Simulation summary

1. vacancy-ordered double perovskite Br$_6$Cs$_2$Ti: r²SCAN+rVV10 cell volume per atom 33.2 Å³/atom
2. AlB$_2$ in No. 191: r2SCAN cell volume per atom 8.4 Å³/atom
3. AgBGeSe$_4$ in No. 7: r²SCAN+rVV10 cell volume per atom 22.5 Å³/atom
4. Ba$_2$BiNbO$_6$ in No. 148: HSE06 cell volume per atom 15.7 Å³/atom
5. Li3Ba4Ge3As2 in Pmm2: r2SCAN cell volume per atom 27.7 Å³/atom
6. N$_2$Zr$_3$ in No. 70: r2SCAN cell volume per atom 14.6 Å³/atom
7. La2CH in R-3m: r2SCAN cell volume per atom 20.0 Å³/atom
8. BaBi$_2$Mg$_2$ in No. 164: r2SCAN cell volume per atom 34.3 Å³/atom; vs measured: volume = 33.63 Å³/atom (diffraction)
9. KGeTe in Cmcm: PBEsol cell volume per atom 35.8 Å³/atom
10. As$_2$Ir$_2$Sr in No. 139: r2SCAN cell volume per atom 20.2 Å³/atom
11. PdZr$_2$ in No. 140: PBEsol cell volume per atom 19.5 Å³/atom; vs measured: PdZr2 (I4/mmm): volume = 19.87 Å³/atom (diffraction)
12. BaRu2Ga2 in Fddd: PBEsol cell volume per atom 20.6 Å³/atom
13. AsBaS$_3$ in No. 14: r²SCAN+rVV10 cell volume per atom 27.2 Å³/atom
14. GaCl3 in C2/m: rev-vdW-DF2 cell volume per atom 29.1 Å³/atom; vs measured: volume = 29.31 Å³/atom (diffraction)
15. Fe$_2$IrZn in No. 123: r2SCAN cell volume per atom 13.0 Å³/atom
16. CsIO$_3$ in No. 160: HSE06 cell volume per atom 21.4 Å³/atom; vs measured: volume = 20.37 Å³/atom (296 K, diffraction)
17. CsO$_2$Sc in No. 194: r2SCAN cell volume per atom 16.1 Å³/atom
18. O$_3$SeTl$_2$ in No. 173: r²SCAN+rVV10 cell volume per atom 20.0 Å³/atom
19. SbF3 in R-3: r²SCAN+rVV10 cell volume per atom 16.3 Å³/atom; vs measured: SbF3 (Ama2): volume = 16.76 Å³/atom (diffraction)
20. CuIrMgSn in No. 216: r²SCAN+rVV10 cell volume per atom 15.7 Å³/atom
21. CsF$_6$NaZr in No. 216: r2SCAN cell volume per atom 18.8 Å³/atom
22. NbS$_2$Sn in No. 187: r2SCAN cell volume per atom 21.1 Å³/atom; vs measured: NbS2Sn (P63/mmc): volume = 20.78 Å³/atom (diffraction)
23. AuLi$_3$N$_4$ in No. 164: r2SCAN cell volume per atom 10.9 Å³/atom
24. O$_3$Ti$_2$ in No. 115: r²SCAN+rVV10 cell volume per atom 9.1 Å³/atom; vs measured: O3Ti2 (R-3c): volume = 10.53 Å³/atom (diffraction)